DFT results

[PBE] Sc3Au3Ba2O8 (space group R32): density = 7.193 g/cm³, mean distance to the nearest neighbour = 2.104 Å, lattice constant a = 8.954 Å, lattice constant c = 11.25 Å, mean distance from the Sc site to its 4 nearest neighbours = 2.142 Å
[PBE] Al4AuMn (space group I422), -0.75% uniaxial strain along [001]: volume = 16.4 Å³/atom
[PBE] Co (space group Fm-3m): net magnetic moment = 1.70 μB/atom; vs experiment: saturation moment per atom = 1.7 μB (fcc, approximate value)
[rev-vdW-DF2] Ge2SbGaTe5 (space group P3m1), +0.75% biaxial strain in the (0001) plane: volume = 28.6 Å³/atom
[PET-OMat-S (machine-learned potential)] fcc Fe (space group Fm-3m) (remark: not the ground state): volume = 10.3 Å³/atom; vs experiment: volume = 11.58 Å³/atom (diffraction)
[PET-MAD-S 1.6 (machine-learned potential)] PtZrSi (space group Pnma): shear modulus (Hill average) = 81.49 GPa, Young's modulus (Hill average) = 209.9 GPa
[PBEsol] W5Ge3 (space group P63/mcm): density = 15.59 g/cm³, mean distance to the nearest neighbour = 2.552 Å, lattice constant a = 7.371 Å, lattice constant c = 5.146 Å, mean distance from the W site to its first shell of neighbours = 2.866 Å
[GFN1-xTB (tight binding)] willemite-II Si3N4 (space group I-43d), +3% biaxial strain in the (111) plane: volume = 10.9 Å³/atom; vs experiment: unstrained Si3N4 (P63/m): volume = 10.39 Å³/atom (200 K, diffraction)
[LDA] Mo4Se3Te5 (space group P3m1) (remark: doubtful: it includes the strain energy of another functional's geometry): formation energy = -0.37 eV/atom
[PBE] Mn4LuP12 (space group Im-3): net magnetic moment = 0.28 μB/atom
[SCAN] chalcopyrite CdGeAs2 (space group I-42d), +1.5% biaxial strain in the (001) plane: volume = 25.5 Å³/atom
[PBE] Rb2AgBiCl6 (space group P4/mmm), at 4 GPa: volume = 29.1 Å³/atom
[MACE-MPA-0 (machine-learned potential)] SiWO5 (space group Pm), +1.5% biaxial strain in the (001) plane: volume = 14.4 Å³/atom
[LDA] VCrS2Se2 (space group P3m1): density of states within about 0.2 eV of the Fermi level = 0.491 states/eV per atom, spin polarisation near the Fermi level = -10.83 %, largest spin moment on one atom = 0.344 μB
[PBEsol] ordered Hf0.75Zr0.25O2 (space group P-42m), -1% uniaxial strain along [001]: energy relative to the unstrained cell = 1.070 meV/atom, uniaxial stress, positive in tension = -3.193 GPa
[r²SCAN+D3(BJ)] ReMo2WS8 (space group Pmm2), +3% uniaxial strain along [100]: longest distance from Re to its first shell of neighbours = 2.397 Å, mean transverse strain = -0.714 %